2H-Te2W was studied in r2SCAN+rVV10, where its frequency of the lowest Γ-point optical mode (negative values denote imaginary frequencies) equals 21.68 cm^-1.
trigonal MgSe6Zn5 (space group P3m1) was studied in DFT-PBEsol, where its static εr equals 9.6.
Within DFT-HSE06, orthorhombic AlY (space group Cmcm) (remark: doubtful: it relaxed to a cell whose proportions differ from the given one's by over 8%) is found to have an electronic density of states near the Fermi level (within about 0.2 eV) of 0.788 states/eV per atom and a mean Fermi speed of 3.852 10⁵ m/s.
rhombohedral C3In2N6 (space group R-3c) was studied in CAM-B3LYP, where its cell volume per atom equals 14.1 Å³/atom.
Within DFT-HSE06, monoclinic Cr5Ti (space group C2/m) is found to have a frequency of the lowest Γ-point optical mode (negative values denote imaginary frequencies) of 195.3 cm^-1.
zinc-blende AlP (space group F-43m) was studied in DFT-r2SCAN, where its lattice parameter along the a axis equals 5.479 Å, its ρ equals 2.341 g/cm3, its average nearest-neighbor distance equals 2.372 Å, its min. P–1NN distance equals 2.372 Å and its longest P–neighbour distance in the first coordination sphere equals 2.372 Å. Experiment gives it a = 5.45 Å (zincblende, 298 K) and a density of 2.4 g/cm³ (cubic, 300 K).
monoclinic CdO6Sr5 (space group C2/m) was studied in mBEEF, where its average electron effective mass equals 0.42 m_0.
Within PET-OMat-S (machine-learned potential), Mo3Ni (space group Pm-3n) is found to have a Poisson's ratio (Hill) of 0.341, a polycrystalline longitudinal sound velocity of 5.954 km/s, a vt (polycrystal) of 2.928 km/s and a θD from the mean sound velocity of 401.3 K.
Within r2SCAN+D3(BJ), rhombohedral ClFGdI (space group R3m) is found to have a polycrystalline shear modulus in the Voigt-Reuss-Hill approximation of 15.35 GPa, a VRH Young's modulus of 39.47 GPa, a C11 of 102.6 GPa, a C12 of 45.46 GPa, a C13 of 7.93 GPa and a C33 of 25.74 GPa.
orthorhombic AgAl (space group Pmma) was studied in PET-OMAD-S (machine-learned potential), where its formation enthalpy equals -0.06 eV/atom.
orthorhombic AuB2Ti2 (space group Cmmm) was studied in rev-vdW-DF2, where its electronic density of states near the Fermi level (within about 0.2 eV) equals 0.394 states/eV per atom.
Within DFT-HSE06, monoclinic Se2Sr (space group C2/c) is found to have a calculated direct band gap of 1.540 eV.
Within HISS+SOC, tetragonal SiVZr (space group P4/nmm) is found to have a cell volume per atom of 16.0 Å³/atom. In experiments on SiVZr (P4/nmm), the volume is 16.41 Å³/atom (diffraction).
Within DFT-r2SCAN, monoclinic LaNbO4 (space group P2_1/c) is found to have a calculated direct band gap of 2.616 eV. When LaNbO4 (C2/c) is measured, the optical gap is 4.35 eV (from a fit that allows for excitons, at an unstated temperature, by diffuse reflectance, on a powder).
CdAg2SnTe4 (space group I-42m) was studied in DFT (LDA), where its cell volume per atom equals 32.3 Å³/atom.
Within PET-OMAD-S (machine-learned potential), orthorhombic CFLuN2 (space group Cmcm) (remark: doubtful: it relaxed to a cell whose proportions differ from the given one's by over 8%) is found to have a B0 of 62 GPa.
8H-CSi (space group P6_3mc) (+3% uniaxial strain along [1-100]) was studied in r2SCAN0, where its calculated direct band gap equals 4.709 eV. When unstrained CSi (3C, F-43m) is measured, the smallest direct gap is 6.0 eV (298 K).
Within rSCAN, trigonal CsI6SrTl (space group P312) (on the lattice of CsSrInI6) is found to have a calculated band-gap energy of 1.28 eV.
KScO2 (space group P63/mmc) was studied in B1WC, where its calculated direct band gap equals 5.811 eV.
tetragonal AlAu2 (space group I4/mcm) was studied in SCAN (remark: doubtful), where its electronic density of states near the Fermi level (within about 0.2 eV) equals 0.209 states/eV per atom.
Within DFT-r2SCAN, NaLiCdTiO4 (space group I-4) (-1.5% biaxial strain in the (001) plane) is found to have an out-of-plane strain normal to (001) of 2.815 %.
Within HSE06+BSE, monoclinic AlB2N3 (space group Cm) (-1% uniaxial strain along [100]) is found to have a refractive index n at 589 nm with electron-hole interaction of 2.331.
tetragonal FeNiPt (space group I4mm) was studied in mBEEF, where its formation enthalpy equals -0.24 eV/atom.
Within PET-MAD-S 1.6 (machine-learned potential), OsGe (space group P213) is found to have a cell volume per atom of 14.8 Å³/atom.